First-principles data

Compound & Symmetry & Case & Theory & Remark & Result & measured \\
\hline
NbTiCa$_{2}$O$_{6}$ & P4/mmm, no. 123 & - & WC & - & mean density of states in a window of roughly ±0.2 eV centred on E$_{F}$ 0.197 states/eV per atom & - \\
RePtW$_{2}$S$_{8}$ & P3m1, no. 156 & - & DFT-LDA & doubtful: it includes the strain energy of another functional's geometry & formation energy from the elements -0.54 eV/atom & - \\
ordered Na$_{0.8}$Li$_{0.2}$F & I4/mmm, no. 139 & - & PET-MAD-S 1.6 (machine-learned potential) & - & incompressibility 56 GPa & - \\
Sn$_{4}$Mn$_{3}$SrO$_{12}$ & Im$\bar{3}$, no. 204 & - & PBE+U & - & maximum atom-resolved spin moment 4.620 μ_B & - \\
FeSi-type RuGe & - & - & PET-MAD-S 1.6 (machine-learned potential) & - & mean atomic volume 14.4 Å³/atom & - \\
Cu3Ge & P-6m2 & +1.5% biaxial strain in the (0001) plane & GGA-PBEsol & doubtful & strain energy E$_{s}$ 3.648 meV/atom & - \\
ordered Sn$_{0.125}$Ge$_{0.125}$Si$_{0.75}$ & Amm2, no. 38 & -0.8% uniaxial strain parallel to [010] & r²SCAN & - & mean atomic volume 21.9 Å³/atom & - \\
ordered Hg$_{0.5}$Cd$_{0.5}$S & Cm, no. 8 & - & r²SCAN & - & computed minimum direct band gap 0.593 eV & - \\
rock-salt LaAs & Fm-3m & - & GGA-PBE & doubtful & mean density of states in a window of roughly ±0.2 eV centred on E$_{F}$ 0.088 states/eV per atom & - \\
TiSi$_{3}$C$_{4}$ & P3m1, no. 156 & - & MACE-MPA-0 (machine-learned potential) & - & lowest optical phonon frequency at Γ (imaginary shown as negative) 118.7 cm^-1 & - \\
dhcp Pd & P6$_{3}$/mmc, no. 194 & (0001) plane strained biaxially by +2% & PET-OMat-S (machine-learned potential) & without LO-TO splitting & highest optical phonon frequency at Γ 209 cm^-1 & - \\
NiMnPI & P3m1, no. 156 & - & r²SCAN & doubtful & total magnetic moment per atom 0.76 μB/atom & - \\
InP & P6$_{3}$mc, no. 186 & fixed InAs cell & MACE-MPA-0 (machine-learned potential) & without LO-TO splitting & highest optical phonon frequency at Γ 283 cm^-1 & unstrained InP (zinc blende (B3), F-43m): highest zone-centre phonon = 306.9 cm⁻¹ (confocal micro-Raman) \\
ScTlF$_{4}$ & P4/mmm, no. 123 & +2% uniaxial strain parallel to [001] & GGA-PBEsol & - & mean transverse strain ε$_{trans}$ -0.136 % & - \\
Sn$_{3}$Co$_{2}$Fe & Cmmm, no. 65 & -0.5% uniaxial strain parallel to [100] & GGA-PBE & - & total magnetic moment per atom 0.27 μB/atom & - \\
cubic double perovskite AgCs$_{2}$SbI$_{6}$ & - & - & r²SCAN & - & direction-averaged hole mass m$_{h}$ (harmonic mean) 0.311 m0 & - \\